Q: What does PET-OMAD-S (machine-learned potential) give for monoclinic Na$_2$Sn$_3$GeTe$_6$ [No. 12]?
A: The heat of formation is -0.37 eV atom⁻¹.

Q: What does HSE06 give for orthorhombic MgPt$_2$ [No. 62]?
A: The lowest optical phonon frequency at Γ (imaginary shown as negative) is 62.10 1/cm.

Task: estimate the B3LYP result for trigonal NaFeAlH$_6$ [No. 149] (+0.75% (0001) biaxial strain).
Answer: calculated bandgap 3.48 eV

Q: What does GGA-PBEsol give for rhombohedral MgGeO$_3$ [No. 146] (-2.4% (0001) biaxial strain)?
A: The V/N is 9.3 A^3/atom.
Measurements on unstrained MgGeO3 (C2/c) find a volume of 10.88 Å³/atom (293 K, diffraction).

Q: What does OFR2 give for cubic Nb$_6$MnMg [No. 200] (ε = -2.4% along [111], all other strain components zero)?
A: The DOS near E$_F$ (about ±0.2 eV) is 0.709 states/eV per atom, the strain energy per atom is 7.157 meV per atom and the stress along the uniaxial loading direction (positive for tension) is -5.547 GPa.

Task: estimate the r²SCAN result for Bi2RuTiO6 [R-3m] (at 4.5 GPa).
Answer: a 5.412 Å, cell length c 14.65 Å, mass per unit volume 8.885 g/cm^3, mean nearest-neighbor separation 2.038 Å, minimum distance from Ru to its nearest neighbors 2.041 Å and d$_{max}$ from Ru to its first coordination shell 2.041 Å

Task: estimate the PET-OMat-S (machine-learned potential) result for monoclinic HfVO$_4$ [No. 12] (+0.8% (001) biaxial strain).
Answer: strain energy per atom 1.513 meV per atom and average of the two in-plane principal stresses (tension taken as positive) 2.242 GPa

Q: What does LDA give for tetragonal MnAgIn$_2$Te$_4$ [No. 121] (+3% (001) biaxial strain)?
A: The DOS near E$_F$ (about ±0.2 eV) is 0.353 states/eV per atom, the near-E$_F$ spin polarization is -74.09 % and the largest single-site spin moment (m$_{max}$) is 3.749 μ_B.

Q: What does SevenNet-0 (machine-learned potential) give for trigonal TiV$_3$In$_2$B$_2$ [No. 156] (remark: without LO-TO splitting)?
A: The highest phonon wavenumber at q = 0 (without LO–TO splitting) is 635 1/cm.

Task: estimate the GGA-PBEsol result for orthorhombic BaZn$_2$O$_3$ [No. 71].
Answer: static dielectric constant ε$_0$ 26.8

Q: What does SG4 give for tetragonal Cs$_2$TaOBr$_5$ [No. 107] (at p = 3 GPa)?
A: The V/N is 28.6 A^3/atom.

Q: What does PET-MAD-S 1.6 (machine-learned potential) give for orthorhombic MgHgSeTe [No. 25]?
A: The V/N is 31.2 A^3/atom.

Task: estimate the HSE06 result for fluorite-type MgF$_2$ [No. 225].
Answer: calculated smallest direct gap 9.347 eV
As measured, MgF2 (P42/mnm) has a band gap of 12.4 eV (reflectance).

Q: What does HSE12s give for AsSe2 [P-3m1]?
A: The DOS near E$_F$ (about ±0.2 eV) is 0.541 states/eV per atom.

Q: What does HSEsol give for orthorhombic Y$_3$InS$_6$ [No. 36] (in the Bi$_3$InS$_6$ lattice)?
A: The calculated bandgap is 3.16 eV.

Task: estimate the LDA+SOC result for cubic Kr [No. 225] (at p = 2 GPa).
Answer: calculated smallest direct gap 6.580 eV
In the lab, Kr (solid, Fm-3m) at ambient pressure shows a band gap of 11.6 eV (single crystal).

Q: What does GGA-PBEsol give for Pd7Pb [Fm-3m] (at 2 GPa)?
A: The calculated bandgap is 0.00 eV.

Q: What does HSE06 give for triclinic AlGa$_4$NP$_4$ [No. 1] (-2.4% (001) biaxial strain)?
A: The V/N is 17.5 A^3/atom.

Task: estimate the r²SCAN result for trigonal Ti$_6$In$_2$O [No. 164] (starting from the C2/m structure).
Answer: heat of formation -0.85 eV atom⁻¹

Task: estimate the GGA-PBEsol result for orthorhombic Ta$_3$Ru$_4$Cu [No. 47].
Answer: heat of formation -0.28 eV atom⁻¹

Task: estimate the MACE-MPA-0 (machine-learned potential) result for Al4InP2Sb3 [Imm2].
Answer: V/N 26.7 A^3/atom

Task: estimate the PBEsol0 result for rhombohedral PbGe$_3$Te$_4$ [No. 160].
Answer: calculated bandgap 1.66 eV

Q: What does r²SCAN give for hexagonal SiO$_2$ [No. 180] (+1.2% [0001] uniaxial strain)?
A: The V/N is 13.7 A^3/atom.
As measured, unstrained SiO2 (P6222) has a volume of 13.23 Å³/atom (diffraction).

Task: estimate the LDA result for rhombohedral YRu$_2$NiGa$_4$ [No. 166].
Answer: DOS near E$_F$ (about ±0.2 eV) 0.520 states/eV per atom